Computed values

Calculations on bismuth dioxide (C2/c) with r2SCAN meta-GGA yield a weighted surface energy of the Wulff shape of 0.57 J/m², a largest {hkl} Wulff area fraction of 30 %, a Wulff shape flatness of 1.42, an elongation of the Wulff shape of 1.07, a sphericity (Wulff construction) of 0.89 and a 5 nm particle formation energy of -0.985 eV atom⁻¹.
With r2SCAN meta-GGA, we obtain for MnPd (P4/mmm) (no spin) a volume per atom of 13.2 Å³/atom. In experiments on MnPd (Pm-3m), the volume is 15.63 Å³/atom (diffraction).
With r2SCAN meta-GGA, we obtain for V5O9 (C2/c) a volume per atom of 10.8 Å³/atom. When V5O9 (P-1) is measured, the volume is 10.00 Å³/atom (diffraction).
Calculations on Cs2InCrF6 (Fm-3m) with r2SCAN meta-GGA yield a weighted surface energy of the Wulff shape of 0.19 J/m², a largest {hkl} Wulff area fraction of 99 %, a Wulff shape flatness of 1, an elongation of the Wulff shape of 1 and a 5 nm particle formation energy of -2.847 eV atom⁻¹.
Calculations on La10Os7Ir3Si10 (P21) with r2SCAN meta-GGA yield a B0 of 103 GPa.
Calculations on Pt13Te15 (R3m) with r²SCAN+D4 yield a magnetization M of 0.00 μB/atom.
With r2SCAN meta-GGA, we obtain for a (11-20) slab of Pb5ThHf4O15 (R3c) a surface energy σ of 1.10 J/m².
With r2SCAN meta-GGA, we obtain for a (001) slab of TaW8Pt (P4/nmm) a r2SCAN E_ads(H2O, molecular) of -0.57 eV.
With r2SCAN meta-GGA, we obtain for KBaScMoO6 (P4/nmm) a shear modulus G of 90 GPa and a Young's modulus of 223 GPa.
Calculations on the (111) surface of Cs2AgYBr4Cl2 (I4/mmm) with r²SCAN+rVV10 yield a surface energy σ of 0.31 J/m².
Calculations on a (10-10) slab of LaIrIn (P-62m) with r2SCAN meta-GGA yield a r2SCAN E_ads(CH4, molecular) of -0.16 eV.
Calculations on La2(CN2)3 (C2/m) with HSE06 hybrid DFT yield a volume per atom of 15.0 Å³/atom.